## ZrNi8 [I4/mmm]
PET-OMat-S (machine-learned potential) results
C44: 104.7 GPa
Poisson's ratio (Hill): 0.323
polycrystalline longitudinal elastic wave velocity vl: 5.675 km s⁻¹
transverse sound velocity vt of the polycrystalline aggregate: 2.900 km s⁻¹
Debye temperature derived from elastic moduli: 425.0 K

## ScIrRu2 [P4/mmm]
MACE-MPA-0 (machine-learned potential) results
heat of formation: -0.25 eV atom⁻¹

## SrCu4Ge3 [P4/mmm], on the lattice of SrAg4Ge3
SCAN+rVV10 results
DOS near EF (about ±0.2 eV): 0.448 states/eV per atom

## As2 Ba3 Sb1 [P-62m], -3.6% biaxial strain parallel to (10-10), zero out-of-plane strain
GW (G₀W₀@r2SCAN) results
calculated min. direct gap: 1.256 eV

## Hf1 Pt1 Se3 Te1 [Cm], external pressure of 1.5 GPa
rev-vdW-DF2 results
calculated band gap Eg: 0.00 eV

## C2H6Cl5TaTe [Cmc21], external pressure of 3 GPa
r2SCAN+D3(BJ) results
lattice parameter a: 7.755 angstrom
cell parameter along the b axis: 11.37 angstrom
lattice constant c: 10.23 angstrom
density: 3.800 g/cc
average nearest-neighbor distance ⟨dNN⟩: 1.644 angstrom
shortest H nearest-neighbour distance: 1.083 angstrom
measured: C2H6Cl5TaTe (Cmc21): a = 8.023, b = 11.998, c = 10.752 Å (100 K, diffraction, on the paper's own axes)

## Au1 Li4 [I4/m]
DFT (LDA) results
DOS near EF (about ±0.2 eV): 0.370 states/eV per atom
shear modulus (VRH average): 16.81 GPa
VRH Young's modulus: 44.22 GPa
C11: 57.82 GPa
C12: 28.66 GPa
C13: 31.80 GPa

## Ag1 Fe2 Mg3 [P4/mmm]
PBEsol+SOC results
magnetic moment: 0.75 Bohr magnetons per atom

## Nb1 Pd2 [Immm], external pressure of 3 GPa
DFT-PBEsol results
DOS near EF (about ±0.2 eV): 0.602 states/eV per atom
mean Fermi speed: 5.662 10⁵ m/s

## K1 O2 Yb1 [R-3m], constrained to the RbYbO2 lattice
DFT-HSE06 results
average nearest-neighbor distance ⟨dNN⟩: 2.421 angstrom
mean distance d_avg of the 6 nearest atoms from the K site: 2.875 angstrom

## Ti4ZnCd [Pmmn]
DFT-HSE06 results
frequency of the lowest Γ-point optical mode (negative values denote imaginary frequencies): 74.30 cm⁻¹

## Ag1 Au2 Fr1 K2 P2 [C2/m]
DFT-PBEsol results
heat of formation: -0.43 eV atom⁻¹